Simulation summary

brucite MgH2O2, at p = 3 GPa; r2SCAN+D3(BJ); lattice constant a: 3.088 Å; lattice constant c: 4.466 Å; density: 2.626 g/cm³; mean distance to the nearest neighbour: 1.183 Å; shortest distance from Mg to its first shell of neighbours: 2.062 Å; longest distance from Mg to its first shell of neighbours: 2.062 Å [expt.: MgH2O2 (brucite, P-3m1) at ambient pressure: density = 2.39 g/cm³ (given as specific gravity); MgH2O2 (brucite, trigonal, P-3m1) at ambient pressure: a = 3.15, c = 4.783 Å (300 K, synchrotron powder X-ray diffraction)]